Computed values

TaHfSi2 [P4/mmm] was studied in r²SCAN+rVV10, where its V/N equals 17.8 Å³ per atom.

rutile germanium dioxide [P42/mnm] (biaxially strained by +1.5% in the (001) plane) was studied in PET-OMAD-S (machine-learned potential), where its V/N equals 9.6 Å³ per atom. As measured, unstrained GeO2 (P42/mnm) has a volume of 9.22 Å³/atom (diffraction).

NiMn2Fe [P4/mmm] was studied in PBE, where its V/N equals 10.6 Å³ per atom.

MoVN2 [P63/mmc] (biaxially strained by +0.8% in the (0001) plane) was studied in MACE-MPA-0 (machine-learned potential), where its V/N equals 9.5 Å³ per atom.

PtCo5Fe4 [Cmmm] was studied in SevenNet-0 (machine-learned potential) (remark: doubtful: it relaxed to a cell whose proportions differ from the given one's by over 8%), where its V/N equals 11.9 Å³ per atom.

Bi2Pd3Te2 [R-3m] was studied in SevenNet-l3i5 (machine-learned potential), where its V/N equals 22.9 Å³ per atom.

rhombohedral chromium(III) sulfide was studied in PBE (remark: not the ground state), where its V/N equals 17.7 Å³ per atom.

Within r²SCAN+D3(BJ), ZnCdMg2Se4 [Pm] (ε_[100] = +1%, uniaxial) is found to have a V/N of 25.7 Å³ per atom.

Within LAK, Ni3Ru3Ta2 [Pmmm] is found to have a V/N of 13.9 Å³ per atom.

Within PBEsol, NiPt3Ge2Si2 [Pm] is found to have a V/N of 14.8 Å³ per atom.

Within PET-OMat-S (machine-learned potential), Zn2SiO4 (zinc silicate) [I-42d] (biaxially strained by +0.75% in the (001) plane) is found to have a V/N of 11.9 Å³ per atom. As measured, unstrained Zn2SiO4 (R-3) has a volume of 12.42 Å³/atom (diffraction).

Within PBE+D3(BJ), Mo2Ta2S7Se [P3m1] is found to have a V/N of 18.4 Å³ per atom.

ordered Si2.5Ge0.5N4 [Pm] (ε_[100] = +3%, uniaxial) was studied in PBEsol, where its V/N equals 11.0 Å³ per atom.

Within PBE+D3(BJ), HfVS4 [P-6m2] (-0.8% biaxial strain in the (0001) plane) is found to have a V/N of 18.7 Å³ per atom.

LiAg2Sn [P42/mmc] was studied in MACE-MPA-0 (machine-learned potential), where its V/N equals 18.8 Å³ per atom. When LiAg2Sn (Fm-3m) is measured, the volume is 17.90 Å³/atom (293 K, diffraction).

Within PET-MAD-S 1.6 (machine-learned potential), GeWO5 [I4mm] (external pressure of 3 GPa) is found to have a V/N of 15.6 Å³ per atom.